Simulation summary

| Crystal | Space group | System | Method | Remark | Bulk modulus B_0 [GPa] | measured |
|---|---|---|---|---|---|---|
| Pb₂RbAsBr₂ | P6̄m2, no. 187 | - | GGA-PBE | - | 26 | - |
| AlCo₂Mo | Fm3̄m, no. 225 | - | EAM (force field) | - | 137 | - |
| LiNbO3 | Cmcm | - | GGA-PBEsol | - | 73 | LiNbO3 (R3c): bulk modulus = 112 GPa |
| Al₂GaInO₆ | R3, no. 146 | - | GGA-PBEsol | - | 206 | - |
| Bi4O4TeSe | Cmmm | - | MACE-MPA-0 (machine-learned potential) | - | 86 | - |
| ScFe3O6 | R3 | - | CHGNet 0.3.0 (machine-learned potential) | - | 138 | - |
| NbV₂TiO₈ | Pm, no. 6 | - | PET-OMat-S (machine-learned potential) | doubtful: it relaxed to a cell whose proportions differ from the given one's by over 8% | 99 | - |
| Fe₅B₂Sn | I4/mcm, no. 140 | - | PET-OMat-S (machine-learned potential) | - | 151 | - |
| Hg₂CdMg₂Te₅ | I4̄m2, no. 119 | - | MACE-MPA-0 (machine-learned potential) | - | 34 | - |
| Cd₅HgSe₂Te₄ | P3m1, no. 156 | - | Stillinger-Weber (force field) | - | 46 | - |
| WMoS2Te2 | P-6m2 | - | rev-vdW-DF2 | - | 51 | - |
| InP | R-3m | - | GGA-PBE | - | 52 | InP (F-43m): bulk modulus = 71.1 GPa |
| cinnabar-type HgSe | P3221 | - | r²SCAN+rVV10 | - | 26 | HgSe (F-43m): bulk modulus = 50 GPa |
| GeSi₇ | Pm, no. 6 | constrained to the PbSi₇ lattice | GGA-PBEsol | - | 64 | - |
| Al₂PtCo | P4/mmm, no. 123 | - | PET-OMat-S (machine-learned potential) | - | 174 | - |
| CdRb₂SeSO₆ | R3̄m, no. 166 | R3̄m-type order, 100% pairs of dissimilar atoms | MACE-MPA-0+D3(BJ) (machine-learned potential) | - | 45 | - |
| Au₃Pd | P6̄m2, no. 187 | - | DFT-LDA | - | 197 | - |
| Zr2SbAs3S12 | Pm | - | PET-MAD-S 1.6 (machine-learned potential) | - | 16 | - |
| SnIn₂CdO₆ | P6̄m2, no. 187 | - | MACE-MPA-0 (machine-learned potential) | - | 93 | - |
| Sn₆Cu₂Ni₃Co | P3̄m1, no. 164 | - | MACE-MPA-0 (machine-learned potential) | - | 94 | - |
| Cr3TiSi4 | R3 | - | MACE-MPA-0 (machine-learned potential) | - | 181 | - |
| Al₃SbAs₂ | I4̄m2, no. 119 | - | GGA-PBEsol | - | 65 | - |
| rutile TiO₂ | P4₂/mnm, no. 136 | - | PET-MAD-S 1.6 (machine-learned potential) | - | 216 | bulk modulus = 215.5 GPa (rutile, adiabatic, ultrasonic) |
| Ba4PbHf5O15 | P4/mmm | - | MACE-MPA-0 (machine-learned potential) | - | 163 | - |
| SiGe | P6₃/mmc, no. 194 | - | GGA-PBEsol | - | 74 | - |
| TiAl₂BaO₆ | P2₁/m, no. 11 | - | rigid-ion Morse (force field) | - | 80 | - |
| Ga₅InN₅Sb | P3m1, no. 156 | - | MACE-MPA-0 (machine-learned potential) | - | 67 | - |
| bcc Li | - | - | rev-vdW-DF2 | - | 13 | bulk modulus = 11.6 GPa (isothermal) |
| SnPbBa₂F₈ | P4mm, no. 99 | - | PET-MAD-S 1.6+D3(BJ) (machine-learned potential) | - | 40 | - |
| InGaSb2 | P3m1 | - | BLYP+D3 | - | 40 | - |
| TaCo2 | Fd-3m | - | GGA-PBEsol | - | 272 | - |
| Li2BaSrCl6 | P4/mmm | - | PET-MAD-S 1.6 (machine-learned potential) | - | 44 | - |